DFT results

Formula, Space group, System, experiment, Method, Result
orthorhombic VAgK2S4, No. 70, -, volume = 26.18 Å³/atom (diffraction), r²SCAN+D4, volume 26 Å³/atom
Zn2MoO4(TeO3), P21, on the r2SCAN structure, -, PBEsol-1/2, computed least direct gap 3.98 eV